First-principles data

- half-Heusler ScPdSb, +2.25% biaxial strain in the (110) plane: r2SCAN+rVV10 (remark: without LO-TO splitting) highest-frequency Γ mode without LO–TO splitting 217 1/cm
- SnGeSiO$_6$ in P2, monoclinic: r²SCAN effective mass of electrons 0.48 mₑ
- Pt$_2$Fe$_3$ in I4/mmm, tetragonal: r²SCAN net spin moment 1.91 μB/atom
- Ti$_3$Co$_3$Ge$_2$Si in P-6, hexagonal, -1.5% biaxial strain in the (10-10) plane: GGA-PBEsol N(E) within ~0.2 eV of E$_F$ 0.796 states/eV per atom, energy relative to the unstrained structure 6.992 meV per atom, average in-plane stress (σ$_{xx}$ + σ$_{yy}$)/2 (tensile > 0) -5.191 GPa
- TeO$_2$ in Pmc2$_1$, orthorhombic: PBE+D3(BJ) mean atomic volume 15.4 A^3/atom [experiment: TeO2 (P41212): volume 14.66 Å³/atom (diffraction)]
- ordered Ta$_{0.5}$Nb$_{0.5}$N in Imm2, orthorhombic, -3% biaxial strain in the (001) plane: GGA-PBEsol distance from Nb to its farthest first-shell neighbor 2.239 Å, out-of-plane strain normal to (001) 1.496 %
- HfNbVTiO$_8$ in Pmmm, orthorhombic: r²SCAN (remark: doubtful: it includes the strain energy of another functional's geometry) formation energy -3.12 eV/atom
- MgCdZnO3 in Cm, +1.5% biaxial strain in the (001) plane, other dimensions held: LDA computed E$_{gap}$ 0.64 eV
- PdCd$_3$ in Pm-3m, cubic: GGA-PBE (remark: without LO-TO splitting) highest-frequency Γ mode without LO–TO splitting 147 1/cm
- ordered Ta$_{0.25}$Nb$_{0.75}$P in Pmm2, orthorhombic: r²SCAN formation energy -1.08 eV/atom
- Cs$_2$S in P6$_3$/mmc, hexagonal: GGA-PBEsol mean atomic volume 36.4 A^3/atom [experiment: Cs2S (Pnma): volume 39.93 Å³/atom (diffraction)]
- Sc2In3GaN6 in Cm, +2.4% biaxial strain in the (001) plane, other dimensions held: LDA computed E$_{gap}$ 0.79 eV
- CaPbSn$_2$O$_6$ in P4/mmm, tetragonal: GGA-PBE (remark: doubtful) hole effective mass (harmonic mean over directions) 1.753 mₑ
- purple plague (Al$_2$Au) in Fm-3m, cubic: r²SCAN mean atomic volume 18.2 A^3/atom [experiment: volume 18.00 Å³/atom (diffraction)]
- Ge2ZrTiO6 in Pmm2: GGA-PBEsol (remark: doubtful) hole effective mass (harmonic mean over directions) 0.633 mₑ
- TiAlO3 in R3c: LDA formation energy -3.20 eV/atom
- SnGe$_6$Pb in P3m1, trigonal: r²SCAN density 6.021 g/cm³, mean NN distance 2.543 Å, lattice parameter along the a axis 4.126 Å, lattice parameter c 14.24 Å, average distance from the Pb site to its 4 nearest neighbors 2.813 Å
- TiVO$_4$ in Cm, monoclinic: r²SCAN largest local magnetic moment (spin contribution) 1.036 Bohr magnetons
- HfNbPtSe6 in P3m1: PBE+D3(BJ) N(E) within ~0.2 eV of E$_F$ 0.342 states/eV per atom
- TiNb$_5$C$_3$N$_3$ in Cm, monoclinic, -2.4% biaxial strain in the (010) plane: GGA-PBEsol N(E) within ~0.4 eV of E$_F$ 0.380 states/eV per atom
- FeIn$_2$S$_4$ in Fd-3m, cubic, no spin: LDA (remark: doubtful: it includes the strain energy of another functional's geometry) energy difference E − E(FM start) 809.2 meV per Fe atom
- cubic PbVO$_3$, spins ferromagnetic: GGA-PBE N(E) within ~0.4 eV of E$_F$ 0.389 states/eV per atom, electron spin polarization in an energy window around E$_F$ 25.65 %, largest local magnetic moment (spin contribution) 0.422 Bohr magnetons
- CdSb in Pbca, orthorhombic: vdW-DF-C09 mean atomic volume 28.8 A^3/atom [experiment: volume 28.46 Å³/atom (diffraction)]
- FeNi in R-3m: SevenNet-0 (machine-learned potential) formation energy -0.02 eV/atom
- BaTiO$_3$ in Amm2, orthorhombic, +1% biaxial strain in the (010) plane: GGA-PBE mean atomic volume 13.9 A^3/atom [experiment: unstrained BaTiO3 (Amm2): volume 12.85 Å³/atom (diffraction)]
- Ca$_3$Cu$_2$O$_4$Cl$_2$ in I4/mmm, tetragonal, +2.4% uniaxial strain along [001]: GGA-PBEsol computed E$_{gap}$ 0.00 eV [experiment: unstrained Ca3Cu2O4Cl2 (I4/mmm): band gap 1.4 eV (single crystal, 77 K, scanning tunnelling spectroscopy)]
- MgZn$_2$O$_3$ in P3m1, trigonal, -3% uniaxial strain along [1-100]: GGA-PBEsol computed E$_{gap}$ 1.14 eV [experiment: MgZn2O3 (alloy, P63mc): band gap 3.99 eV (film, optical transmission)]
- CoCu2Al2 in R3m: GGA-PBEsol density 6.392 g/cm³, mean NN distance 2.504 Å, lattice parameter along the a axis 2.671 Å, lattice parameter c 30.26 Å, average distance from the Co site to its 12 nearest neighbors 2.570 Å
- MnGeO$_3$ ilmenite, -3.6% uniaxial strain along [0001]: r²SCAN lattice parameter along the a axis 5.060 Å, lattice parameter c 13.85 Å, density 5.695 g/cm³, mean NN distance 1.914 Å, shortest O–neighbor distance in the first coordination shell 1.875 Å, distance from O to its farthest first-shell neighbor 2.071 Å [experiment: unstrained MnGeO3 (R-3): a = 5.015, c = 14.324 Å (X-ray diffraction); unstrained MnGeO3 (orthopyroxene, Pbca): density 4.777 g/cm³ (calculated from lattice constants, X-ray diffraction)]
- Ga2TeSe, sheet, +2% biaxial strain in its plane: GGA-PBEsol energy relative to the unstrained structure 5.994 meV per atom, average in-plane stress (tensile positive) 1.493 N/m
- Zn$_2$NBr, two-dimensional crystal, -2% biaxial strain in its plane: PET-OMat-S (machine-learned potential) energy relative to the unstrained structure 8.491 meV per atom, average in-plane stress (tensile positive) -2.645 N/m
- GeSi$_2$ in Imm2, orthorhombic, -0.8% biaxial strain in the (001) plane: LDA (remark: without LO-TO splitting) highest-frequency Γ mode without LO–TO splitting 494 1/cm